Ti2ZrPb3O9 in P4mm, No. 99, -2% biaxial strain in the (001) plane
functional: DFT (PBEsol)
volume: 13.2 Å3/atom

ordered Hg0.5Zn0.5S in P3m1, No. 156
functional: DFT (PBE)
volume: 23.4 Å3/atom

ordered Mg0.5Cd0.5Se0.75Te0.25 in Pmm2, No. 25
functional: DFT (PBE)
volume: 29.9 Å3/atom

Sn2Pb2N3F3 in Pmmm, No. 47
functional: SevenNet-l3i5 (machine-learned potential)
volume: 15.1 Å3/atom

titanium in Fm-3m, No. 225
functional: DFT (PBEsol)
volume: 16.7 Å3/atom
experiment: Ti (P63/mmc): volume 17.64 Å³/atom (diffraction)

VO2 in I4/m, at 15 GPa
functional: SevenNet-0 (machine-learned potential)
volume: 11.0 Å3/atom
experiment: VO2 (P21/c) at ambient pressure: volume 9.79 Å³/atom (diffraction)

FeRuBi2O6 in C2/m, No. 12, at 4.5 GPa
functional: DFT (PBEsol)
remark: doubtful
volume: 11.6 Å3/atom

yttrium antimonide in F-43m, No. 216
functional: LAK
volume: 43.8 Å3/atom
experiment: YSb (Fm-3m): volume 29.28 Å³/atom (diffraction)

Pb3In2O5F2 in I4/mmm
functional: DFT (r2SCAN)
volume: 15.7 Å3/atom

BiAlO3 in R3m, -2.4% biaxial strain in the (0001) plane
functional: MACE-MPA-0 (machine-learned potential)
volume: 11.3 Å3/atom

Ca3Mn2InO8 in Pmm2
functional: PBE+U
volume: 12.4 Å3/atom

V2HfN3 in I4/mmm, No. 139
functional: DFT (PBEsol)
volume: 9.7 Å3/atom